Calculated properties

According to r2SCAN meta-GGA, tetragonal Al3NiPt2 (#115) (at 8 GPa) has a cell volume per atom of 16 Å^3/atom.
According to DFT-LDA, CaLiP (P63/mmc) has a cell volume per atom of 18 Å^3/atom.
At the HSE06 hybrid DFT level, rhombohedral InLaS2 (#166) shows a cell volume per atom of 29 Å^3/atom.
According to r2SCAN meta-GGA, rhombohedral Ga3Co4Mg (#166) has a cell volume per atom of 12 Å^3/atom.
According to DFT-LDA, V5Tl (Cmmm) has a cell volume per atom of 14 Å^3/atom.
In the lab, C24H28N2O4 (C2/c) at ambient pressure shows a volume of 9.47 Å³/atom (173 K, diffraction). According to r²SCAN+D3(BJ), monoclinic C24H28N2O4 (#15) (at 2 GPa) has a cell volume per atom of 8 Å^3/atom.
At the r2SCAN meta-GGA level, Ag2ZnAlTe4 (Ama2) shows a cell volume per atom of 30 Å^3/atom.
Experiment gives C10H9NO2 (P21) a volume of 9.85 Å³/atom (294 K, diffraction). According to r²SCAN+D3(BJ), monoclinic C10H9NO2 (#4) has a cell volume per atom of 9 Å^3/atom.